Pt was studied in GFN1-xTB (tight binding), where its c11 equals 196.9 GPa, its c12 equals 189.0 GPa and its c44 equals -15.85 GPa. Experiment gives it a C11 of 346.7 GPa (cubic, single crystal), a C12 of 251 GPa (cubic, single crystal, 298 K) and a C44 of 76.5 GPa (single crystal, 300 K).
InAlSb2 (space group No. 115) was studied in HSE06@PBE, where its calculated smallest direct gap equals 1.210 eV.
ZrTiC2 (space group No. 123) was studied in r2SCAN+rVV10, where its average DOS within approximately ±0.2 eV of the Fermi level equals 0.135 states/eV per atom and its energy relative to the C2/m phase equals 23.73 meV atom⁻¹.
CsCl-type ZrRu was studied in DFT-PBE, where its average DOS within approximately ±0.2 eV of the Fermi level equals 0.319 states/eV per atom, its mean Fermi velocity ⟨v_F⟩ equals 6.569 10⁵ m/s, its shear modulus (VRH average) equals 84.64 GPa, its aggregate Young's modulus Y (VRH) equals 221.0 GPa, its c11 equals 342.0 GPa and its c12 equals 112.6 GPa.
Nb3WO8 (space group P2/m) (-2% biaxial strain in the (001) plane) was studied in DFT-PBE, where its V/N equals 11.6 Å^3/atom.
GdCo2Al9 (space group No. 191) was studied in PBE+U, where its V/N equals 17.1 Å^3/atom.
Rb2CrF6 (space group No. 225) (+3% (001) biaxial strain) was studied in DFT-PBEsol, where its mass per unit volume equals 3.588 g cm⁻³, its average nearest-neighbor distance equals 2.092 Å, its shortest center-to-vertex distance in the Rb coordination polyhedron equals 3.012 Å, its distance from rubidium to the furthest atom in its first coordination sphere equals 3.093 Å and its out-of-plane strain normal to (001) equals -3.203 %.
NdBi2O4Br (space group No. 123) was studied in HSE06+D3(BJ), where its magnetization M equals 0.37 μB per atom.
Within r2SCAN+D3(BJ), Ca5Ge3H (space group No. 140) (+6.75% [100]/[001] shear strain) is found to have a calculated energy band gap of 0.00 eV.
Within DFT (r2SCAN), CsCl-type SnSb (space group No. 221) is found to have a V/N of 27.3 Å^3/atom. As measured, SnSb (Fm-3m) has a volume of 28.79 Å³/atom (diffraction).
Within DFT-PBE, CaCoP (space group No. 109) is found to have a magnetization M of 0.10 μB per atom.
HfTi3Si8 (space group No. 44) was studied in DFT-PBE, where its formation energy from the elements equals -0.55 eV atom⁻¹.
Within DFT-PBEsol, InScN2 (space group No. 156) is found to have a hole conductivity effective mass (directional harmonic mean) of 0.521 m0.
Within SevenNet-l3i5+D3(BJ) (machine-learned potential), In3GaN4 (space group No. 8) (+1.2% (100) biaxial strain) is found to have a strain-induced change in total energy of 3.416 meV atom⁻¹ and a half-trace of the in-plane stress tensor (compression negative) of 3.056 GPa.
In2GaAsSb2 (space group No. 44) (uniaxial strain ε = +1.5% along [010]) was studied in PET-OMAD-S+D3(BJ) (machine-learned potential), where its strain-induced change in total energy equals 1.279 meV atom⁻¹ and its uniaxial tensile stress (negative in compression) equals 0.919 GPa.
Nb3V3As2 (space group No. 155) (uniaxial strain ε = +1.6% along [11-20]) was studied in DFT (LDA), where its V/N equals 14.4 Å^3/atom.
Within PET-OMAD-S (machine-learned potential), fluorite-type LuH2 (space group No. 225) (+0.75% (110) biaxial strain) (remark: without LO-TO splitting) is found to have a highest phonon wavenumber at q = 0 (without LO–TO splitting) of 1218 cm^-1. When unstrained LuH2 (Fm-3m) is measured, the highest zone-centre phonon is 1200 cm⁻¹ (powder, Raman spectroscopy).
MgZnSe2 (space group No. 31) was studied in DFT-PBEsol, where its K_0 equals 56 GPa.
GeSi2 (space group No. 44) was studied in DFT-PBEsol, where its distance from silicon to the furthest atom in its first coordination sphere equals 2.400 Å.
Within revPBE+D3(BJ), Mg2CdZn3O6 (space group No. 146) (uniaxially strained by +2.4% along [0001], zero transverse strain) is found to have a calculated smallest direct gap of 1.284 eV.
L12 Mg3Sn was studied in revPBE, where its V/N equals 23.1 Å^3/atom.
Within DFT (r2SCAN), Ag3YBr6 (space group No. 225) is found to have a V/N of 32.9 Å^3/atom.
Within Stillinger-Weber (force field), Hg2STe (space group P-4m2) is found to have a c44 of 22.24 GPa, a Poisson's ratio ν_H in the Hill approximation of 0.354, a polycrystalline longitudinal elastic wave velocity v_l of 3.022 km/s, a S-wave velocity of the polycrystalline material of 1.435 km/s and a θ_D from the mean sound velocity of 156.3 K.
Within PET-OMat-S (machine-learned potential), MoReS4 (space group P-6m2) (remark: doubtful: it includes the strain energy of another functional's geometry) is found to have a formation energy from the elements of -0.58 eV atom⁻¹.